Simulation summary

Calculations on NiAg₃ in P4/mmm (-0.5% [110] uniaxial strain) with PBEsol (remark: without LO-TO splitting) yield a highest Γ-point phonon frequency of 222 cm^-1.

Calculations on YScInN3 in P3m1 with PBE (remark: without LO-TO splitting) yield a highest Γ-point phonon frequency of 573 cm^-1.

Calculations on Mg4SnSiO8 in F-43m with MACE-MPA-0 (machine-learned potential) (remark: without LO-TO splitting) yield a highest Γ-point phonon frequency of 755 cm^-1.

With MACE-MPA-0 (machine-learned potential), we obtain for Li₂TaNbS₆ in Pmc2₁ (remark: without LO-TO splitting) a highest Γ-point phonon frequency of 421 cm^-1.

With PBEsol, we obtain for PbGe₂Te₃ in P-3m1 (remark: without LO-TO splitting) a highest Γ-point phonon frequency of 159 cm^-1.

Calculations on Zr₃Ge₃N₈ in R3 with PET-MAD-S 1.6 (machine-learned potential) (remark: without LO-TO splitting) yield a highest Γ-point phonon frequency of 820 cm^-1.

Calculations on nickel monosilicide in Pmmn with r2SCAN (remark: without LO-TO splitting) yield a highest Γ-point phonon frequency of 424 cm^-1. When NiSi (Pnma) is measured, the highest zone-centre phonon is 398 cm⁻¹ (film, Raman scattering at room temperature).

With PBE, we obtain for Co₂NiSi₆ in I4/mmm ((001) biaxial strain, ε = -2.4%) (remark: without LO-TO splitting) a highest Γ-point phonon frequency of 399 cm^-1.

With PET-OMat-S (machine-learned potential), we obtain for ZrPdSi₂ in Pmc2₁ (remark: without LO-TO splitting) a highest Γ-point phonon frequency of 417 cm^-1.

Calculations on TlAlPAs in Pmn2₁ with PET-OMat-S (machine-learned potential) (remark: without LO-TO splitting) yield a highest Γ-point phonon frequency of 392 cm^-1.

Calculations on Li₆O₂ClBr in P4/mmm ((001) biaxial strain, ε = -2%) with PBEsol (remark: without LO-TO splitting) yield a highest Γ-point phonon frequency of 584 cm^-1.

With PBE+D4, we obtain for phosphorus in Cmce ((010) biaxial strain, ε = +1.6%) (remark: without LO-TO splitting) a highest Γ-point phonon frequency of 450 cm^-1. Experimentally, unstrained P (orthorhombic A17 black phosphorus, Cmce) has a highest zone-centre phonon of 467 cm⁻¹ (Raman).